DFT results

ErSi (Cmcm) was studied in rev-vdW-DF2, where its length of lattice vector a equals 4.208 Å, its length of lattice vector b equals 10.383 Å and its unit cell dimension c equals 3.788 Å. In experiments on ErSi (Cmcm), a = 4.195, b = 10.353, c = 3.779 Å (diffraction, on the paper's own axes).
Within r2SCAN0, Cs4Ge(P2Se6)2 (Pca2_1) is found to have a length of lattice vector a of 14.820 Å, a length of lattice vector b of 7.767 Å and a unit cell dimension c of 24.930 Å. In the lab, it shows a = 14.327, b = 7.62, c = 24.63 Å (293 K, diffraction, on the paper's own axes).
La2Hf2O7 pyrochlore was studied in vdW-DF3-opt2, where its length of lattice vector a equals 10.760 Å. Experimentally, La2Hf2O7 (Fd-3m) has a = 10.755 Å (pyrochlore, powder, calcined at 1400 °C, synchrotron XRD).
Within RPBE, α-MnAs is found to have a length of lattice vector a of 3.749 Å and a unit cell dimension c of 5.584 Å. When it is measured, a = 3.71, c = 5.691 Å (NiAs type, 293 K).
Within PBE+U, CrCl2 (Pnnm) is found to have a length of lattice vector a of 6.374 Å, a length of lattice vector b of 7.081 Å and a unit cell dimension c of 3.501 Å. Experiment gives CrCl2 (Pnnm) a = 5.957, b = 6.621, c = 3.48 Å (diffraction, on the paper's own axes).
Within DFT-r2SCAN, titanite-type CaSi2O5 is found to have a length of lattice vector a of 6.354 Å, a length of lattice vector b of 8.391 Å and a unit cell dimension c of 6.560 Å. Measurements on it find a = 6.342 Å (single crystal, single-crystal X-ray diffraction at room pressure, on the paper's own axes).
Within LAK, SbAs (R3m) (remark: it relaxed far from the starting structure) is found to have a length of lattice vector a of 3.965 Å and a unit cell dimension c of 15.089 Å. When it is measured, a = 4.066, c = 10.889 Å (single crystal, 295 K, single-crystal X-ray diffraction).
Within vdW-DF-cx, Zn3As2 (P42/nmc) is found to have a length of lattice vector a of 8.308 Å and a unit cell dimension c of 11.673 Å. In the lab, it shows a = 8.316, c = 11.76 Å (Zn3P2 type).
C15 ScIr2 (Fd-3m) was studied in PBE0, where its length of lattice vector a equals 7.341 Å. In experiments on it, a = 7.346 Å (C15 Cu2Mg type).
PtCu3 (Pm-3m) was studied in r2SCAN+D4, where its length of lattice vector a equals 3.671 Å. Experimentally, PtCu3 (Pm-3m) has a = 3.682 Å (ordered Cu3Au type).
ThOSe (P4/nmm) was studied in B3LYP, where its length of lattice vector a equals 4.066 Å and its unit cell dimension c equals 7.185 Å. Measurements on ThOSe (P4/nmm) find a = 4.018, c = 7.02 Å (single crystal, 100 K, single-crystal X-ray diffraction).
BiVO2(SeO3)2 (P2_1/c) was studied in DFT-PBEsol, where its length of lattice vector a equals 6.802 Å, its length of lattice vector b equals 7.127 Å, its unit cell dimension c equals 27.099 Å and its beta equals 90.49 °.
Within SCAN, Cs2Ag2TiS4 (P4_2/mcm) is found to have a length of lattice vector a of 6.026 Å and a unit cell dimension c of 13.745 Å. In the lab, it shows a = 6.024, c = 13.566 Å (153 K, X-ray diffraction).
Within rev-vdW-DF2, Hf2Au (I4/mmm) is found to have a length of lattice vector a of 3.227 Å and a unit cell dimension c of 11.594 Å. Experiment gives Hf2Au (I4/mmm) a = 3.231, c = 11.606 Å (diffraction).
scacchite (MnCl2) was studied in r2SCAN+U+rVV10, where its length of lattice vector a equals 3.692 Å and its unit cell dimension c equals 17.426 Å. Measurements on it find a = 3.711 Å (hexagonal).
Within BEEF-vdW, Li(H2SeO3)(HSeO3) (Pc) is found to have a length of lattice vector a of 5.614 Å, a length of lattice vector b of 8.535 Å, a unit cell dimension c of 7.412 Å and a beta of 123.49 °.
Heusler Ru2HfSn (Fm-3m) was studied in r2SCANh, where its length of lattice vector a equals 6.387 Å.
Within DFT-PBE, La3CuGeSe7 (P63) is found to have a length of lattice vector a of 10.804 Å and a unit cell dimension c of 6.214 Å. In the lab, it shows a = 10.62 Å (hexagonal).
yellow-phase CsSnI3 (Pnma) was studied in RPBE, where its length of lattice vector a equals 11.721 Å, its length of lattice vector b equals 4.945 Å and its unit cell dimension c equals 18.457 Å. Experimentally, CsSnI3 (Pnma) has a = 10.35, b = 4.763, c = 17.684 Å (300 K, diffraction, on the paper's own axes).
ZnCo2O4 (Fd-3m) was studied in RPBE, where its length of lattice vector a equals 8.232 Å. Experimentally, ZnCo2O4 (Fd-3m) has a = 8.06 Å (spinel).
Within RPBE, Cu2Sb-type Mn2Sb is found to have a length of lattice vector a of 4.000 Å and a unit cell dimension c of 6.583 Å. When it is measured, a = 4.1 Å.
W5B21 (P6_3/m) was studied in optB88-vdW, where its length of lattice vector a equals 8.992 Å and its unit cell dimension c equals 6.400 Å.
Within DFT-PBE, SrBi2O6 (P-31m) is found to have a length of lattice vector a of 5.638 Å and a unit cell dimension c of 5.439 Å. In the lab, SrBi2O6 (P-31m) shows a = 5.541, c = 5.34 Å (diffraction).
lacunar spinel AlV4S8 (F-43m) was studied in DFT-PBEsol, where its length of lattice vector a equals 9.511 Å. Experiment gives AlV4S8 (F-43m) a = 9.688 Å (single crystal, single-crystal X-ray diffraction).